C10H14Cl6N4Sn (P-1): theory against experiment

Volume: calculated: r2SCAN+rVV10 12.31 Å³/atom | expt.: 13.00 Å³/atom (293 K, diffraction)